First-principles data

Compound, Space group, System, Method, Volume per atom [A^3/atom], observed
Ta3V8W intermetallic, "R3m, No. 160", +1.2% biaxial strain in the (0001) plane, PBE, 15.1, -
Ag3AuI4 (silver gold iodide), "P3m1, No. 156", -1.5% biaxial strain in the (0001) plane, PBE+D3(BJ), 30.1, -
Ta2CN, "Pmmm, No. 47", P4/mmm order, PBE, 11.0, -
Zn3SSe2, "Cmc2_1, No. 36", -3% biaxial strain in the (100) plane, PBEsol, 20.6, -
ZnGeTe2, "P4/mmm, No. 123", -, PBE, 25.5, -
MnFeCoPd intermetallic, "Amm2, No. 38", -1.5% biaxial strain in the (001) plane, PBE, 13.0, -
Co2NiSi6, I4/mmm, +0.8% biaxial strain in the (110) plane, PBE, 13.1, -
Ba2CoCuO6 (barium cobalt copper oxide), "P-3m1, No. 164", -1.5% uniaxial strain along [0001], CHGNet 0.3.0 (machine-learned potential), 13.9, -
Ti2P (titanium phosphide), "P-62m, No. 189", -, SevenNet-0 (machine-learned potential), 14.8, -
YTiZr2 intermetallic, "P3m1, No. 156", -1.5% biaxial strain in the (0001) plane, PBE, 23.3, -
CdTl2GeTe4, "I-42m, No. 121", -1% uniaxial strain along [001], PET-MAD-S 1.6 (machine-learned potential), 32.7, "unstrained CdTl2GeTe4 (I-42m): volume 31.08 Å³/atom (175 K, diffraction)"
CuPt-ordered GaAlAs2, -, -, GFN1-xTB (tight binding), 22.8, -
PdNiSi, F-43m, -, PBE, 14.6, -
Hf4Se5Te3, "Cm, No. 8", Cm order with 33% unlike pairs, PBE+D3(BJ), 25.9, -
PbSiGe2, Pmm2, -, PET-OMAD-S (machine-learned potential), 26.0, -
Ir2PtNiSi4 (iridium platinum nickel silicide), "Pm, No. 6", -1% biaxial strain in the (001) plane, PET-OMat-S (machine-learned potential), 14.1, -
In8Te3Se3S2, P3m1, -, PET-OMAD-S+D3(BJ) (machine-learned potential), 28.7, -
Li2ZrF6, P-31m, +0.5% biaxial strain in the (0001) plane, SCAN, 10.9, unstrained Li2ZrF6 (P-31m): volume 11.12 Å³/atom (diffraction)
TiAl intermetallic, "P-6m2, No. 187", -, AM05, 16.3, -
LaAgO2 (lanthanum silver oxide), "R-3m, No. 166", at 2.5 GPa, PBEsol, 18.5, -
Mg5ZnO6 (magnesium zinc oxide), "Cmmm, No. 65", at 7.5 GPa, optB88-vdW, 9.3, -
LaPd2, P6/mmm, -, PBEsol, 21.8, -
La3NbO7 (lanthanum niobium oxide), "Cmcm, No. 63", -2.4% biaxial strain in the (001) plane, PET-OMat-S (machine-learned potential), 14.8, unstrained La3NbO7 (Cmcm): volume 15.01 Å³/atom (diffraction)
In3GaSe4, I-42m, +1.5% uniaxial strain along [001], TPSS, 26.8, -